[DFT-HSE06] Pb3S5SeSn3 [No. 8], +0.75% biaxial strain in the (100) plane: computed lowest direct bandgap = 1.325 eV, strain energy = 0.510 meV atom⁻¹, mean biaxial stress (tension positive) = 0.380 GPa
[PBEsol+SOC] Au2Ni3 [No. 139], at 3 GPa: computed band gap = 0.00 eV
[DFT-PBEsol] LaTaGe [P4/nmm], on the lattice of LaZrGe: ρλ along the c-axis = 40.84 10⁻¹⁶ Ω m²
[DFT-r2SCAN] hcp elemental silver [No. 194], +1.5% shear strain between [11-20] and [0001]: mean nearest-neighbour distance = 2.886 Å, minimum first-shell distance around Ag = 2.886 Å, longest Ag–neighbour distance in the first coordination sphere = 2.938 Å
[MACE-MPA-0 (machine-learned potential)] half-Heusler NbIrGe [F-43m]: volume = 18.6 Å³ per atom; vs expt.: NbIrGe (Pnma): volume = 15.52 Å³/atom (diffraction)
[PET-OMAD-S (machine-learned potential)] pyrite iridium dioxide (remark: without LO-TO splitting): maximum zone-center phonon frequency (no LO-TO splitting) = 698 1/cm; vs expt.: IrO2 (rutile, P42/mnm): highest zone-centre phonon = 752 cm⁻¹ (Raman scattering)
[DFT-PBEsol] Cd3Mg2S2Te3 [No. 44]: bulk elastic modulus = 45 GPa
[DFT-r2SCAN] PtSiTi [No. 216], +3% biaxial strain in the (110) plane, other dimensions held: mean nearest-neighbour distance = 2.576 Å, minimum first-shell distance around Ti = 2.581 Å, longest Ti–neighbour distance in the first coordination sphere = 2.605 Å
[DFT-PBEsol] GaPSSe3 [P1] (remark: without LO-TO splitting): maximum zone-center phonon frequency (no LO-TO splitting) = 501 1/cm
[AM05] WC-type niobium mononitride [No. 187], -3% uniaxial strain along [11-20]: density of states within about 0.2 eV of the Fermi energy = 0.106 states/eV per atom, strain energy = 16.67 meV atom⁻¹, uniaxial stress (tension positive) = -17.40 GPa
[DFT (LDA)] C3Mo4N3Ta2 [No. 156]: density of states within about 0.4 eV of the Fermi energy = 0.387 states/eV per atom
[DFT-r2SCAN] Be2HgPbTe4 [No. 156]: crystallographic density D_x = 6.419 g/cm³, mean nearest-neighbour distance = 2.639 Å, a = 4.191 Å, c-axis length = 15.92 Å, ⟨d⟩ from the Pb site to its 4 NNs = 3.132 Å
[DFT-PBEsol] pyrite-type GeN2 [Pa-3], at 5 GPa (remark: without LO-TO splitting): maximum zone-center phonon frequency (no LO-TO splitting) = 1013 1/cm
[DFT-r2SCAN] Mg4ZnO5 [I4/m], +1% biaxial strain in the (100) plane: strain energy = 1.838 meV atom⁻¹, mean biaxial stress (tension positive) = 3.314 GPa
[DFT-r2SCAN] GaN5Sc4 [No. 166] (remark: without LO-TO splitting): maximum zone-center phonon frequency (no LO-TO splitting) = 683 1/cm
[PET-OMat-S (machine-learned potential)] Ge2PbSi8Sn [No. 1]: enthalpy of formation = 0.12 eV/atom